Computed values

SnSiO4 [C2/m], +2% biaxial strain in the (100) plane by HSE06@PBE => calculated direct band gap 4.540 eV
Al₄AsPSb₂ [Fmm2, no. 42] by HSE06@PBE => calculated band-gap energy 1.45 eV
KInSe₂ [I4̄2d, no. 122], ε_biax = -1% in the (001) plane by PBEsol+D3(BJ) => calculated direct band gap 1.428 eV [experimental value: KInSe2 (C2/c): band gap = 2.71 eV (film, UV/visible spectroscopy)]
Dy₂Ni₂Sn [P4/mbm, no. 127] by PBE => V/N 19.8 Å3/atom
GeCrTe₃, sheet by PBEsol => total magnetic moment per atom 0.60 μB per atom
NaK₃H₄ [Pmmm, no. 47] by PBE => lowest ω_opt(Γ) (< 0 if imaginary) -144.9 1/cm
A15 Cr₃Si, ε_biax = -1% in the (110) plane by r²SCAN => ρ 6.925 g/cm³, average nearest-neighbor distance ⟨dNN⟩ 2.289 Å, shortest Cr–neighbor distance in the first coordination shell 2.214 Å, maximum first-shell bond length around chromium 2.748 Å, strain component in the direction normal to (110) 0.679 % [experimental value: unstrained Cr3Si (A15, Pm-3n): density = 6430 kg/m³]
InB₃N₄ [C2/m, no. 12] by HSE06@PBE => calculated direct band gap 1.343 eV